Simulation summary

We ran PBE on a neutral Mg vacancy defect in MgZnF4 (space group Cmmm, No. 65) (24-atom supercell at -2% (001) epitaxial strain, {001} in tetragonal indexing) (remark: doubtful) and found that its net spin moment of the cell is 2 μB.
We ran PBE on an Ag substitutional on Au in YAuZn4 (space group P6/mmm, No. 191) (with 25% silver) and found that its density of states within about 0.4 eV of the Fermi level is 0.427 states/eV per atom.
We ran MACE-MPA-0 (machine-learned potential) on the (110) PtCdPb surface (space group F-43m, No. 216) (4.6 Å thick) and found that its surface energy is 0.51 J/m².
We ran HSE06@PBE on the (110) facet of orthorhombic tridymite (SiO2) (space group C2221, No. 20) (4.4 Å thick) and found that its theoretical smallest direct gap is 7.282 eV. In experiments on bulk SiO2 (P42/mnm), the optical gap is 8.75 eV (single crystal, 290 K, optical absorption threshold).
We ran PBEsol on Cu substituting for Zn (site 2 of 3) in Cd2Zn3S5 (space group Cm) (1 in 9) and found that its substitution energy is 1.72 eV.
When the (100) Mo2CoS4 surface (space group C2/m, No. 12) (16.6 Å thick) is calculated with PBE, the work function is 3.79 eV.
When the (10-10) surface of wurtzite BeO (space group P63mc) (11.7 Å film) is calculated with PBEsol, the surface energy is 1.53 J/m².
We ran PET-OMAD-S (machine-learned potential) on Li3Ga2 (space group R-3m, No. 166) and found that its volume is 14.7 Å³ per atom. As measured, it has a volume of 15.30 Å³/atom (diffraction).